Simulation summary

1. Fr2Ga2As2O in C2/m: PET-MAD-S 1.6 (machine-learned potential) volume 28.1 Å³/atom
2. CdMnTe2 in Pmm2: HSE06 (remark: not the ground state) volume 34.1 Å³/atom
3. BeZnO2 in I-42d, #122: r²SCAN volume 9.0 Å³/atom
4. SrNi2B2N in I4/mmm, #139: r²SCAN volume 11.2 Å³/atom
5. tetragonal bismuth oxide iodide in P4/nmm, #129: BEEF-vdW volume 27.2 Å³/atom [observed: volume 24.34 Å³/atom (295 K, diffraction)]
6. ordered P2Se0.75S0.25 in P1, #1: rVV10 volume 23.8 Å³/atom
7. MnCo2Sn3 in Cmmm: r²SCAN volume 17.7 Å³/atom
8. Sb2S2Se in R-3m, #166, P = 3 GPa: CHGNet 0.3.0+D3(BJ) (machine-learned potential) (remark: doubtful: it relaxed to a cell whose proportions differ from the given one's by over 8%) volume 22.1 Å³/atom
9. Sn2PbSSeTe in I4mm: revTPSS volume 28.3 Å³/atom
10. BiSbTe5 in Cm, #8, -2% [010] uniaxial strain: r2SCAN+D3(BJ) volume 37.5 Å³/atom
11. Sr2MnO2Cl2 in I4/mmm, #139, -0.8% [001] uniaxial strain: PBEsol volume 17.5 Å³/atom
12. Cd5STe4 in R3m: PBEsol volume 32.2 Å³/atom
13. CaPtAs2O8 in C2/m, #12, +1% equibiaxial strain in (001): PET-MAD-S 1.6 (machine-learned potential) volume 13.1 Å³/atom
14. InGa3AlAs2Sb3 in Cm, #8, P = 1.5 GPa: r²SCAN volume 26.8 Å³/atom
15. ZrRhPdCu in Pmmm, #47: r2SCAN+SOC volume 15.1 Å³/atom
16. Y2Au2Ga in Cmmm: PBEsol volume 21.6 Å³/atom
17. ScZrCu2Ga2 in P-6m2, #187: HSE06 volume 16.8 Å³/atom
18. In3GaAl2P6 in P3m1, #156: PET-MAD-S 1.6+D3(BJ) (machine-learned potential) volume 22.7 Å³/atom
19. TiCuZnIn in F-43m, #216: HSE06 volume 15.9 Å³/atom
20. Ba2InO3F in P4/nmm, #129: SevenNet-l3i5 (machine-learned potential) volume 18.1 Å³/atom
21. ScAgAl in Amm2, #38: PBEsol (remark: doubtful: it relaxed to a cell whose proportions differ from the given one's by over 8%) volume 18.3 Å³/atom
22. HgInPTe in R3m, +1.5% biaxial strain in the (10-10) plane: PBEsol volume 30.0 Å³/atom
23. Cu10AgAu in C2/m: PBEsol volume 12.3 Å³/atom
24. YZn2Ga2 in I4/mmm, #139, P = 1.5 GPa: SevenNet-l3i5 (machine-learned potential) volume 18.3 Å³/atom